{"compound": "L12 Pt3Ag", "space_group": "Pm-3m", "system": "+1% uniaxial strain along [110]", "method": "EAM (force field)", "cell volume per atom [A^3/atom]": 15.1, "expt.": "unstrained Pt3Ag (Pm-3m): volume 14.83 Å³/atom (diffraction)"}
{"compound": "orpiment (diarsenic trisulfide)", "space_group": "P21/c, monoclinic", "method": "r2SCAN+D3(BJ)", "cell volume per atom [A^3/atom]": 23.6, "expt.": "volume 23.38 Å³/atom (diffraction)"}
{"compound": "lead metatantalate (PbTa2O6)", "space_group": "P4/mmm, tetragonal", "method": "r2SCAN", "remark": "without LO-TO splitting", "ω_max(Γ) [1/cm]": 886}
{"compound": "paraelectric barium monoaluminate", "system": "+1.5% strain applied along the [0001] axis", "method": "PBEsol", "cell volume per atom [A^3/atom]": 14.9, "expt.": "unstrained BaAl2O4 (P6322): volume 14.82 Å³/atom (diffraction)"}
{"compound": "RuRh3Pt4", "space_group": "P4/mmm", "method": "WC", "calculated band gap [eV]": 0.00}
{"compound": "TiSiSb", "space_group": "P4/nmm, tetragonal", "method": "PET-MAD-S 1.6 (machine-learned potential)", "formation energy [eV/atom]": -0.48}
{"compound": "PdPt2Sb2", "space_group": "R-3m, rhombohedral", "method": "HISS", "cell volume per atom [A^3/atom]": 19.6}
{"compound": "SrCO3", "space_group": "Imm2", "method": "PBEsol", "bulk modulus K [GPa]": 63, "expt.": "SrCO3 (Pnma): bulk modulus 62 GPa (powder, high-pressure X-ray diffraction)"}
{"compound": "NaSnBr3", "space_group": "Cmc21", "method": "LDA", "hole effective mass mh* harmonically averaged over directions [m0]": 1.185}
{"compound": "VFeCoGa", "space_group": "F-43m, cubic", "system": "-1.6% equibiaxial strain in (001)", "method": "LDA", "N(E) within ~0.2 eV of EF [states/eV per atom]": 1.094, "mean magnitude of the group velocity on the Fermi surface [10⁵ m/s]": 1.417, "spin polarization near the Fermi level [%]": 38.82, "highest spin magnetic moment among all atomic sites [Bohr magnetons]": 0.410}
{"compound": "Zr2AlN", "space_group": "R-3m, rhombohedral", "method": "OFR2", "formation energy [eV/atom]": -1.18}
{"compound": "CsRbO2", "space_group": "Imm2", "method": "PBEsol", "formation energy [eV/atom]": -1.10}
{"compound": "Hf3TiO8", "space_group": "C2/m, monoclinic", "system": "-0.8% equibiaxial strain in (001)", "method": "PBEsol", "remark": "without LO-TO splitting", "ω_max(Γ) [1/cm]": 797}
{"compound": "Rb2TiCl4Br2", "space_group": "I4/mmm, tetragonal", "system": "+2.4% (001) biaxial strain, out-of-plane dimension fixed", "method": "PET-OMat-S+D3(BJ) (machine-learned potential)", "remark": "without LO-TO splitting", "ω_max(Γ) [1/cm]": 319}
{"compound": "sudovikovite (platinum diselenide)", "system": "+0.5% strain applied along the [11-20] axis", "method": "vdW-DF2", "N(E) within ~0.2 eV of EF [states/eV per atom]": 0.099, "E(ε) − E(0) [meV atom⁻¹]": 0.233, "σ_uniaxial (tensile > 0) [GPa]": 0.401}
{"compound": "In5NP4", "space_group": "R3m", "method": "GFN1-xTB (tight binding)", "cell volume per atom [A^3/atom]": 24.8}